DFT results

Al₃P₂N (P3m1, #156) was studied in PET-OMAD-S (machine-learned potential), where its Hill shear modulus equals 43.69 GPa, its isotropic Young's modulus in the Voigt–Reuss–Hill (VRH) scheme equals 114.2 GPa, its single-crystal elastic constant C11 equals 150.7 GPa, its single-crystal elastic constant C12 equals 64.90 GPa, its single-crystal elastic constant C13 equals 62.18 GPa and its single-crystal elastic constant C33 equals 219.4 GPa.
Within PBEsol+D3(BJ), antifluorite K₂S (3 GPa) is found to have a mean atomic volume of 28 Å3/atom. In experiments on K2S (Fm-3m) at ambient pressure, the volume is 33.65 Å³/atom (diffraction).
Within GGA-PBEsol, Al₃BN₄ (P6₃mc, #186) is found to have a frequency of the highest optical mode at Γ in the computed cell of 874.9 1/cm and a mixing enthalpy with respect to P63mc AlN and P63mc BN of 166.7 meV atom⁻¹.
Within GGA-PBEsol, Al₂BP₃ (P3m1, #156) ((0001) plane strained biaxially by -0.8%) is found to have a frequency of the lowest Γ-point optical mode (negative values denote imaginary frequencies) of 87.37 1/cm, a directionally averaged lattice thermal conductivity κ_L at room temperature of 33.31 W m-1 K-1, a κ_lat ⊥ c at room temperature of 33.80 W m-1 K-1, a κ_L,c(300 K) of 32.32 W m-1 K-1 and an average lattice thermal conductivity of the isotopically pure crystal at room temperature of 33.47 W m-1 K-1.
Within GGA-PBEsol, zincblende AlP ((001) biaxial strain, ε_∥ = +3%, ε_⊥ = 0) is found to have a harmonic mean of the directional hole effective masses of 0.320 mₑ, an E_strained − E_unstrained of 20.96 meV atom⁻¹ and a ⟨σ_∥⟩ (tension positive) of 5.156 GPa.
Within GFN1-xTB (tight binding), wurtzite InN (P6₃mc, #186) (15 GPa) is found to have a mean atomic volume of 15 Å3/atom. As measured, InN (P63mc) at ambient pressure has a volume of 15.39 Å³/atom (diffraction).
Within PW91, rocksalt LaS (Fm3̄m, #225) is found to have a density of states within about 0.4 eV of the Fermi energy of 0.543 states/eV per atom.
Within GGA-PBEsol, antifluorite Na₂O is found to have a ρ of 2.436 g/cm³, an average nearest-neighbour interatomic distance of 2.394 Å, an a-axis length of 5.529 Å and a ⟨d_NN⟩ (Na site, 4-fold coordination) of 2.394 Å. Experimentally, it has a density of 2.39 g/cm³ (298 K) and a = 5.56 Å (fcc, 298 K).
zinc-blende BP (F-43m) (at 12 GPa) was studied in GGA-PBE, where its calculated bandgap equals 1.2 eV. Measurements on BP (F-43m) at ambient pressure find a band gap of 2.1 eV (indirect).
AlBN₂ (Pm, #6) was studied in PBEsol on HSE06 bands + spin-orbit coupling, where its directionally averaged electron mobility at room temperature equals 143.4 cm²/Vs.
AlGaP₂ (P3m1, #156) (+1% strain applied along the [0001] axis) was studied in GGA-PBEsol, where its mean atomic volume equals 20 Å3/atom.
Within LDA, C15 Pd₂Ca is found to have a mean atomic volume of 18 Å3/atom.
InAlN2 (P3m1) was studied in HSE06@PBE, where its calculated minimum direct band gap equals 2.037 eV. When Al0.5In0.5N (alloy, wurtzite, P63mc) is measured, the optical gap is 2.56 eV (film, sputtered on sapphire, degenerate n-type 10^20-10^21 cm-3, Burstein-Moss shifted).
Within LDA, NaP₃ (R3̄m, #166) (remark: without LO-TO splitting) is found to have a highest-frequency Γ mode without LO–TO splitting of 717 1/cm.
WVSi₄ (P4/mmm, #123) was studied in r²SCAN, where its formation enthalpy equals -0.4 eV/atom.
rocksalt TiN (Fm3̄m, #225) (-3.6% [110] uniaxial strain, lateral dimensions fixed) was studied in GFN1-xTB (tight binding), where its frequency of the lowest Γ-point optical mode (negative values denote imaginary frequencies) equals 284.5 1/cm.